Simulation summary

DFT (r2SCAN) run on Hf1 O4 Sn1 (Cmmm), +1% biaxial strain parallel to (001) finished: mean clamped-ion dielectric constant = 4.258
MACE-MPA-0 (machine-learned potential) run on Cu4SSeTe2 (P3m1) finished: lowest zone-center optical phonon frequency (negative if imaginary) = 31.98 cm^-1
MACE-MPA-0 (machine-learned potential) run on S4 Si1 Tl2 Zn1 (C2/m) finished: lowest zone-center optical phonon frequency (negative if imaginary) = 36.64 cm^-1
DFT (PBEsol) run on Al1 Nb1 O8 Zr2 (I-4), uniaxial strain ∥ [001]: -3% finished: conduction-band effective mass = 1.29 mₑ
r2SCAN+rVV10 run on C5 Ge1 Si4 Sn2 (Cm), [010], [100] shear strain component = +6.75% finished: calculated bandgap = 0.26 eV
DFT (PBE) run on Bi3 Cu3 Sn2 (P4mm) finished: formation enthalpy = 0.21 eV per atom
PBE0 run on Cr2FeCoO6 (R3), +1% biaxial strain in the (11-20) plane finished: largest on-site spin moment = 4.026 μB
HSE06@PBE run on Ba3 O9 Sr1 Ta2 (P-3m1), +2% biaxial (11-20) strain at constant perpendicular cell length finished: calculated bandgap = 5.19 eV
rev-vdW-DF2 run on Mo2 Se1 Te3 (P3m1), +2.4% biaxial strain parallel to (0001) (remark: doubtful: the gap is so narrow that the bands may be inverted) finished: conduction-band effective mass = 0.76 mₑ
DFT (PBEsol) run on Cd1 F6 Li2 Zn1 (R3), -1.5% biaxial (11-20) strain at constant perpendicular cell length (remark: doubtful) finished: reciprocal of the direction-averaged inverse hole effective mass = 3.567 mₑ
DFT (PBEsol) run on Ba2 O6 Ta1 Ti1 (P4/mmm), at 12 gigapascals finished: average volume per atom = 12.4 Å³ per atom
PET-OMAD-S (machine-learned potential) run on La1 O6 Sc2 Y1 (Cm) finished: average volume per atom = 13.0 Å³ per atom
DFT (PBE) run on Ge1 Pd4 Pt2 Si2 (Amm2), uniaxial strain ∥ [001]: +1.6% finished: DOS within ~0.2 eV of EF = 0.208 states/eV per atom, E(ε) − E(0) = 0.893 meV per atom, uniaxial normal stress (compression negative) = 1.267 GPa
DFT (PBEsol) run on zinc oxide (P4_2/mnm) finished: calculated direct band gap = 0.756 eV; vs lab value: ZnO (P63mc): band gap = 3.34 eV
DFT-LDA run on famatinite Cu3SbS4 (I-42m), +1% biaxial strain parallel to (001) finished: DOS within ~0.2 eV of EF = 0.217 states/eV per atom
PET-OMat-S (machine-learned potential) run on Co1 Fe1 N2 (P-4m2) finished: lowest zone-center optical phonon frequency (negative if imaginary) = 111.0 cm^-1
EAM (force field) run on beta-cobalt finished: average volume per atom = 11.2 Å³ per atom; vs lab value: volume = 11.17 Å³/atom (diffraction)
HSE06@PBE run on aluminum tantalate (Cmmm), [100], [001] shear strain component = +5.4% finished: calculated bandgap = 3.73 eV
hybrid DFT (HSE06) run on Pt1 S8 Sn2 V1, isolated sheet, biaxial in-plane strain ε = +1.6% finished: net magnetization = 0.08 Bohr magnetons per atom
AM05 run on Ge2Ga2Te5 (R3m) (remark: doubtful) finished: DOS within ~0.2 eV of EF = 0.292 states/eV per atom
PET-OMAD-S+D3(BJ) (machine-learned potential) run on Al1 As1 In1 P1 (R3m), +2% biaxial strain parallel to (0001) finished: average volume per atom = 24.0 Å³ per atom
DFT-LDA run on Hf1 N3 Ti2 (P-3m1) (remark: doubtful: it includes the strain energy of another functional's geometry) finished: formation enthalpy = -2.14 eV per atom
DFT (PBEsol) run on Cu2 O8 S1 Se1 (Amm2) finished: formation enthalpy = -0.87 eV per atom
DFT (PBE) run on Ga1 N3 Sc2 (P-3m1) finished: conduction-band effective mass = 0.40 mₑ
DFT (r2SCAN) run on As (Pm-3m) (remark: doubtful) finished: DOS within ~0.2 eV of EF = 0.382 states/eV per atom
DFT (r2SCAN) run on KTlCoO2 (C2/c) finished: net magnetization = 0.00 Bohr magnetons per atom
SCAN run on C2 Nb1 Si1 (Pm) finished: DOS within ~0.4 eV of EF = 0.287 states/eV per atom
DFT (PBEsol) run on Ni2In-type barium hydride finished: average volume per atom = 16.2 Å³ per atom; vs lab value: BaH2 (Pnma): volume = 18.54 Å³/atom (diffraction)
DFT (r2SCAN) run on Al1 In1 P1 Sb1 (Pmm2), +1.5% biaxial (010) strain at constant perpendicular cell length finished: average nearest-neighbor distance = 2.557 Å, shortest In–neighbor distance in the first coordination shell = 2.614 Å, longest In–X distance (X = first-shell neighbor) = 2.798 Å
SevenNet-0 (machine-learned potential) run on InGaAlSb3 (P3m1) finished: G_Hill = 14.00 GPa, VRH Young's modulus = 37.73 GPa, elastic constant C11 = 59.65 GPa, elastic constant C12 = 32.21 GPa, elastic constant C13 = 30.77 GPa, elastic constant C33 = 64.58 GPa
DFT (PBE) run on FeCo2 (I4/mmm) finished: lowest zone-center optical phonon frequency (negative if imaginary) = 151.3 cm^-1
DFT (PBEsol) run on Cu1 Ni5 Sn6 (P-3m1) finished: formation enthalpy = -0.27 eV per atom